{"formula": "ε-MoO3", "case": "uniaxial [001] strain of +1.5%, laterally clamped", "xc": "r2SCAN+rVV10", "remark": "without LO-TO splitting", "highest zone-center phonon frequency [cm-1]": 1049, "measured": "unstrained MoO3 (orthorhombic alpha, Pnma): highest zone-centre phonon = 994 cm⁻¹ (powder, micro-Raman)"}
{"formula": "rutile-type IrO2", "xc": "mBEEF", "density of states within about 0.2 eV of the Fermi level [states/eV per atom]": 0.484}
{"formula": "Sr2TeBr2", "sg": "R-3m, #166", "case": "[0001] axis strained uniaxially by +2.25%", "xc": "HSE06+D3", "remark": "without LO-TO splitting", "highest zone-center phonon frequency [cm-1]": 160}
{"formula": "zinc cadmium selenide (ZnCd2Se3)", "sg": "I212121, #24", "xc": "rSCAN", "remark": "doubtful: it includes the strain energy of another functional's geometry", "formation energy [eV/atom]": -0.6}
{"formula": "BaMgZnGa2 intermetallic", "sg": "I-4m2, #119", "case": "uniaxial [110] strain of +2%, laterally clamped", "xc": "HSE06", "theoretical band gap [eV]": 0.0}
{"formula": "Cs2Rb2OAt2", "sg": "I4/mmm", "xc": "HSE06", "bulk modulus [GPa]": 10}
{"formula": "lanthanum indium silicide (La3In2Si)", "sg": "P-3m1, #164", "xc": "optB88-vdW", "remark": "doubtful: it includes the strain energy of another functional's geometry", "formation energy [eV/atom]": -0.5}
{"formula": "NaBaAgSnTeS3", "sg": "P1, #1", "xc": "HSE06", "remark": "doubtful: it includes the strain energy of another functional's geometry", "energy of mixing from NaBaAgSnS4 and NaBaAgSnTe4 in the I-4 structure [meV/atom]": 17.01}
{"formula": "HgZn5S4Te2", "sg": "R3", "xc": "r2SCAN", "remark": "without LO-TO splitting", "highest zone-center phonon frequency [cm-1]": 312}
{"formula": "Mg2SO", "sg": "Cmmm", "case": "+5.4% shear strain between [010] and [100]", "xc": "r2SCAN", "static dielectric constant": 7}
{"formula": "MgCuZnCdSe4", "sg": "I-4, #82", "xc": "r2SCAN", "density of states within about 0.4 eV of the Fermi level [states/eV per atom]": 0.607, "highest zone-centre vibration of the computed cell [cm⁻¹]": 278.6, "energy of mixing from MgCuZn2Se4 and MgCuCd2Se4 in the I-42m structure [meV/atom]": 0.204}
{"formula": "zinc oxide (ZnO)", "sg": "F-43m, #216", "case": "under +2.25% shear between [001] and [110]", "xc": "r2SCAN", "energy relative to the unstrained cell [meV/atom]": 1.345, "shear stress [GPa]": 1.492}
{"formula": "rubidium lithium oxide (RbLiO)", "sg": "P4/nmm, #129", "xc": "HSE06", "remark": "doubtful: it includes the strain energy of another functional's geometry", "formation energy [eV/atom]": -1.4}
{"formula": "NaAsCO", "sg": "R-3", "xc": "SevenNet-0 (machine-learned potential)", "formation energy [eV/atom]": -0.1}
{"formula": "rhombohedral double perovskite Ba2BiSbO6", "case": "under biaxial strain of -1% in the (0001) plane", "xc": "PBEsol", "volume [Å³/atom]": 15, "measured": "unstrained Ba2BiSbO6 (R-3): volume = 15.66 Å³/atom (diffraction)"}
{"formula": "strontium tin oxide (SrSnO3)", "sg": "Cmcm, #63", "case": "[100] axis strained uniaxially by -0.8%", "xc": "r2SCAN", "volume [Å³/atom]": 13, "measured": "unstrained SrSnO3 (Pnma): volume = 13.13 Å³/atom (diffraction)"}
{"formula": "beryllium telluride (BeTe)", "sg": "F-43m, #216", "xc": "RPA@r2SCAN", "formation energy [eV/atom]": -0.6}
{"formula": "BaIr2BAs", "sg": "I4mm, #107", "xc": "PBEsol", "density of states within about 0.2 eV of the Fermi level [states/eV per atom]": 0.275, "shear modulus (Hill average) [GPa]": 62.60, "Young's modulus (Hill average) [GPa]": 155.9, "elastic constant C11 [GPa]": 243.6, "elastic constant C12 [GPa]": 99.93, "elastic constant C13 [GPa]": 51.58}
{"formula": "Sc4IrZn3 intermetallic", "sg": "P4/mmm, #123", "xc": "PBEsol", "volume [Å³/atom]": 17}
{"formula": "Au2Ga2Te3Se", "sg": "C2, #5", "xc": "N12", "volume [Å³/atom]": 28}
{"formula": "beryllium palladium oxide (Be2PdO4)", "sg": "Cmmm, #65", "xc": "SevenNet-l3i5 (machine-learned potential)", "lowest optical phonon at the zone centre (negative if imaginary) [cm⁻¹]": -487.0}
{"formula": "RuCoNiAl3 intermetallic", "sg": "P4mm, #99", "case": "(110) biaxial strain, ε_∥ = +2%, ε_⊥ = 0", "xc": "LAK", "theoretical band gap [eV]": 0.0}
{"formula": "titanium lithium antimonide (Ti2LiSb3)", "sg": "P-4m2, #115", "case": "same cell size and shape as Ti2ZnSb3", "xc": "OFR2", "density of states within about 0.2 eV of the Fermi level [states/eV per atom]": 0.675}
{"formula": "PbCuAgGeS3Se", "sg": "P1, #1", "xc": "TASK", "hole mass (harmonic mean over directions) [m_e]": 1.188}